Simulation summary

compound & space group & system & functional & result & expt. \\
\hline
InGa₄P₃Sb₂ & Imm2 & +1.6% uniaxial strain along [001] & LAK & calculated smallest direct gap 0.612 eV & - \\
GeFBr & P21/m & on the lattice of SnFBr & DFT-HSE06 & calculated smallest direct gap 4.058 eV; direction-averaged hole mass m_h (harmonic mean) 0.794 mₑ & - \\
C₁₄H₁₄F₂N₂OZn & P1̄ & - & r2SCAN+D3(BJ)-ATM & calculated smallest direct gap 2.074 eV & - \\
Zn₅HgSe₃Te₃ & P3m1 & +4.5% shear strain between [11-20] and [1-100] & DFT-r2SCAN & calculated smallest direct gap 0.607 eV & - \\
Cd₅BeS₃Te₃ & Cm & -3.6% biaxial strain in the (001) plane, other dimensions held & DFT (LDA) & calculated smallest direct gap 0.661 eV & - \\
urea (CH₄N₂O) & - & at 1 GPa & HISS & calculated smallest direct gap 7.570 eV; direction-averaged hole mass m_h (harmonic mean) 4.407 mₑ & CH4N2O (P-421m) at ambient pressure: optical gap = 6.18 eV (optical data) \\
Pb₃SnS₄ & Cmmm & - & PBE0 & calculated smallest direct gap 1.089 eV & - \\
Cd₃HgSe₄ & Pm & -1.2% biaxial strain in the (100) plane & PBE0 & calculated smallest direct gap 1.749 eV & - \\
C₉H₃BCl₄F₂N₂ & P1̄ & - & HSE06+D3(BJ) & calculated smallest direct gap 2.099 eV; direction-averaged hole mass m_h (harmonic mean) 3.432 mₑ & - \\
AsSF & P2₁ & - & DFT (LDA) & calculated smallest direct gap 1.678 eV & - \\
rock-salt YN & Fm-3m & -0.75% uniaxial strain along [001] & TM & calculated smallest direct gap 0.582 eV & unstrained YN (Fm-3m): smallest direct gap = 1.45 eV (powder, optical absorption edge) \\
Ag₄SnSiS₂Te₄ & Cm & - & DFT-HSE06 & calculated smallest direct gap 1.095 eV & - \\
SnY₄S₇ & P3̄m1 & at 1.5 GPa & B3PW91 & calculated smallest direct gap 2.508 eV & - \\
alpha-PbO2-type SnO₂ & - & - & DFT (LDA) & calculated smallest direct gap 1.329 eV & SnO2 (Pbcn): band gap = 3.74 eV (film, optical transmission) \\
CsPbGeO3F & P-6m2 & - & AM05 & calculated smallest direct gap 3.179 eV & - \\
Mg₂Al₂O₅ & P6₃/mmc & - & DFT-r2SCAN & calculated smallest direct gap 4.510 eV & - \\
Mg₃Sn₂ZnO₆ & P4mm & at 1.5 GPa & DFT (LDA) & calculated smallest direct gap 1.920 eV & - \\
Rb2AgBiF6 & Fm-3m & on the lattice of Rb2AgYF6 & DFT-r2SCAN & calculated smallest direct gap 3.551 eV & - \\
CdO & Fm-3m & +2.25% uniaxial strain along [001], other dimensions held & HSE03 & calculated smallest direct gap 1.755 eV & unstrained CdO (rock salt, Fm-3m): smallest direct gap = 2.3 eV \\
Sn₉Ge₃Si₈ & C2 & +2% uniaxial strain along [001], other dimensions held & DFT-HSE06 & calculated smallest direct gap 0.358 eV & - \\
Pb4Nb2O9 & P63/m & on the lattice of Ba4Nb2O9 & LC-ωPBE & calculated smallest direct gap 8.513 eV & - \\
InGaSTe & P3m1 & - & HSE06+D3(BJ) & calculated smallest direct gap 0.258 eV & - \\
Rb₄SiO₄ & P1̄ & -3% uniaxial strain along [100], other dimensions held & DFT-r2SCAN & calculated smallest direct gap 3.501 eV & - \\
HfTi₇O₁₆ & P1 & - & HSEsol & calculated smallest direct gap 3.859 eV & - \\